Computed values

Compound	Space group	System	Method	Remark	Volume per atom [A^3/atom]	measured
ZrIn₂F₆	C2/m	under uniaxial strain of -1% in the [100] direction	r2SCAN	doubtful: the cell may not be fully relaxed	19.3	-
ordered In₀.₇₅Ga₀.₂₅P₀.₇₅Sb₀.₂₅	R3m	under uniaxial strain of +1.5% in the [1-100] direction	r2SCAN	-	26.7	-
Ag3TaSSe3	R3m	-	r2SCAN+D3(BJ)-ATM	-	28.8	-
AgCuCdSnSeS3	P1	-	PET-MAD-S 1.6 (machine-learned potential)	-	23.6	-
NbTaVC₃	C2	-	MACE-MPA-0 (machine-learned potential)	-	10.6	-
Cd₂SrRb₂S₄	C2/m	under biaxial strain of -1% in the (001) plane	PBEsol	-	27.5	-
ordered Sr₀.₂₅Ca₀.₇₅Ge	Cm	-	MACE-MPA-0 (machine-learned potential)	-	26.1	-
Mo₅Ta₃	Cmmm	-	GAM	-	16.5	-
Sn2S3Se	Pmn21	-	rVV10	-	24.6	-
ordered SrCaMg₀.₅Cd₀.₅AsSb	Cm	-	PET-OMat-S (machine-learned potential)	-	30.0	-
RhAsSe	P2₁3	under 10 GPa pressure	LDA	-	16.1	-
Cu₃Ti	Pm-3m	-	HSE06	doubtful	13.6	-
In4AsP3	Cm	-	SevenNet-0 (machine-learned potential)	-	27.0	-
TcRbF₆	Fm-3m	under biaxial strain of +3% in the (110) plane	PBEsol	-	26.1	-
AuKNaAs	Ama2	-	HSE06	-	26.9	-
AlIn₃N₃P	Cm	-	r2SCAN	-	16.2	-
ScK₂SbTe₃S	Pm	under uniaxial strain of +1.2% in the [001] direction	PBEsol	-	31.1	-
Li₂H₄O₂BrI	Pmm2	under uniaxial strain of -0.5% in the [001] direction	LDA	-	12.8	-
CaB₂SiO₆	R-3	under biaxial strain of -1% in the (11-20) plane	PBEsol	-	9.3	-
ordered GaAs₀.₇₅Sb₀.₂₅	R3m	-	GFN1-xTB (tight binding)	-	25.3	-
Hf₂MgCaO₆	Imm2	-	PBEsol	-	12.1	-
ZnIn2GeO6	P-3m1	-	LDA	-	12.1	-
ordered MgZn₀.₅Cd₀.₅SnO₄	Imm2	-	SevenNet-l3i5 (machine-learned potential)	-	12.6	-
Sc₂Se₂S	Immm	-	PBEsol	-	22.2	-
Al₂In₄NSbAs₄	Pm	under uniaxial strain of +1% in the [100] direction	PBEsol	-	24.9	-
AlGaMgSeS₂Te	P1	-	vdW-DF3-opt2	-	25.2	-
Ti3MoCuNi	I4/mmm	+1% biaxial strain in the (110) plane	CHGNet 0.3.0 (machine-learned potential)	-	14.7	-
Sn₂HgNiY	I-4m2	-	r2SCAN	-	22.4	-
NdGeBi	Cmcm	-	PBEsol+U+D3(BJ)	-	25.0	-
LuGeTe₃	P-31m	-	rev-vdW-DF2	-	33.2	-
Zn₃Au₂	P-3m1	-	SOGGA	-	16.7	-
zirconium monosilicide	Pm-3m	-	WC	-	17.8	ZrSi (Cmcm): volume = 17.49 Å³/atom (diffraction)